Calculated properties

zincblende BP (No. 216) (ε_[110] = -3%, uniaxial) was studied in DFT (PBE) (remark: without LO-TO splitting), where its highest Γ-point phonon frequency equals 833 1/cm. Experimentally, unstrained BP (zinc blende, F-43m) has a highest zone-centre phonon of 794 cm⁻¹ (300 K, Raman scattering).
Zr<sub>2</sub>TiNbN<sub>4</sub> (No. 47) was studied in MACE-MPA-0 (machine-learned potential) (remark: without LO-TO splitting), where its highest Γ-point phonon frequency equals 533 1/cm.
Within MACE-MPA-0 (machine-learned potential), alpha-MoSi<sub>2</sub> ((110) plane strained biaxially by +0.75%) (remark: without LO-TO splitting) is found to have a highest Γ-point phonon frequency of 381 1/cm. As measured, unstrained MoSi2 (I4/mmm) has a highest zone-centre phonon of 440 cm⁻¹ (Raman scattering).
Within PET-OMat-S (machine-learned potential), ordered W<sub>0.5</sub>Mo<sub>0.5</sub>O<sub>3</sub> (No. 99) (-2.4% biaxial strain parallel to (001), zero out-of-plane strain) (remark: without LO-TO splitting) is found to have a highest Γ-point phonon frequency of 1059 1/cm.
Within r2SCAN meta-GGA, TiSiC<sub>2</sub> (No. 156) (remark: without LO-TO splitting) is found to have a highest Γ-point phonon frequency of 839 1/cm.
Within DFT (PBEsol), HfTi3O8 (Cmmm) (-1% biaxial strain in the (001) plane) (remark: without LO-TO splitting) is found to have a highest Γ-point phonon frequency of 818 1/cm.
MgGeO<sub>3</sub> (No. 148) (same cell size and shape as MgSiO<sub>3</sub>) was studied in DFT (PBE) (remark: without LO-TO splitting), where its highest Γ-point phonon frequency equals 767 1/cm. In the lab, unstrained MgGeO3 (R-3) shows a highest zone-centre phonon of 722 cm⁻¹ (powder, Raman and infrared spectroscopy).
ordered Si<sub>2.5</sub>Ge<sub>0.5</sub>C<sub>2</sub> (No. 156) was studied in GFN1-xTB (tight binding) (remark: without LO-TO splitting), where its highest Γ-point phonon frequency equals 776 1/cm.
Within PET-OMat-S (machine-learned potential), 2H-SiC (P63mc) (remark: without LO-TO splitting) is found to have a highest Γ-point phonon frequency of 806 1/cm. Measurements on SiC (3-layer polytype, F-43m) find a highest zone-centre phonon of 795 cm⁻¹ (Raman).
Within DFT-LDA, SiPN<sub>3</sub> (No. 38) (remark: without LO-TO splitting) is found to have a highest Γ-point phonon frequency of 1144 1/cm.
Within PET-MAD-S 1.6 (machine-learned potential), Ru<sub>2</sub>B<sub>3</sub> (No. 194) ((0001) plane strained biaxially by -0.5%) (remark: without LO-TO splitting) is found to have a highest Γ-point phonon frequency of 724 1/cm.
Within SevenNet-l3i5 (machine-learned potential), ordered InP<sub>0.5</sub>As<sub>0.5</sub> (No. 115) (at a pressure of 2 GPa) (remark: without LO-TO splitting) is found to have a highest Γ-point phonon frequency of 320 1/cm.
LiMg<sub>7</sub> (No. 187) was studied in CHGNet 0.3.0 (machine-learned potential) (remark: without LO-TO splitting), where its highest Γ-point phonon frequency equals 210 1/cm.
KBaI<sub>3</sub> (No. 62) was studied in WC (remark: without LO-TO splitting), where its highest Γ-point phonon frequency equals 127 1/cm.
TiSi (No. 65) was studied in DFT (PBE) (remark: without LO-TO splitting), where its highest Γ-point phonon frequency equals 354 1/cm.
Li<sub>6</sub>ZnS<sub>4</sub> (No. 186) was studied in PET-OMAD-S (machine-learned potential) (remark: without LO-TO splitting), where its highest Γ-point phonon frequency equals 457 1/cm.
Within LAK, zincblende GaAs (remark: without LO-TO splitting) is found to have a highest Γ-point phonon frequency of 259 1/cm. In the lab, it shows a highest zone-centre phonon of 269.1 cm⁻¹ (polycrystal, 295 K, micro-Raman).
ordered Sn<sub>0.125</sub>Ge<sub>0.125</sub>Si<sub>0.75</sub> (No. 160) (at a pressure of 2 GPa) was studied in DFT (PBE) (remark: without LO-TO splitting), where its highest Γ-point phonon frequency equals 477 1/cm.
Zr<sub>4</sub>CoHg (No. 97) was studied in MACE-MPA-0 (machine-learned potential) (remark: without LO-TO splitting), where its highest Γ-point phonon frequency equals 193 1/cm.
TiO2-II (Pbcn) was studied in DFT (PBE) (remark: without LO-TO splitting), where its highest Γ-point phonon frequency equals 785 1/cm. Experimentally, TiO2 (P42/mnm) has a highest zone-centre phonon of 828 cm⁻¹ (300 K, polarised Raman).
MgSiN<sub>2</sub> (No. 156) was studied in DFT (PBE) (remark: without LO-TO splitting), where its highest Γ-point phonon frequency equals 1024 1/cm. In the lab, MgSiN2 (wurtzite-derived orthorhombic, Pna21) shows a highest zone-centre phonon of 1026 cm⁻¹ (powder, Raman).
A sheet of GeO was studied in SevenNet-0 (machine-learned potential) (remark: without LO-TO splitting), where its highest Γ-point phonon frequency equals 441 1/cm.
Within DFT (PBEsol), ordered BaZr<sub>0.5</sub>Ti<sub>0.5</sub>O<sub>3</sub> (No. 99) (space group Cm before optimization) (remark: without LO-TO splitting) is found to have a highest Γ-point phonon frequency of 747 1/cm.
Within CHGNet 0.3.0 (machine-learned potential), TeMoO6 (P4/mmm) (remark: without LO-TO splitting) is found to have a highest Γ-point phonon frequency of 913 1/cm.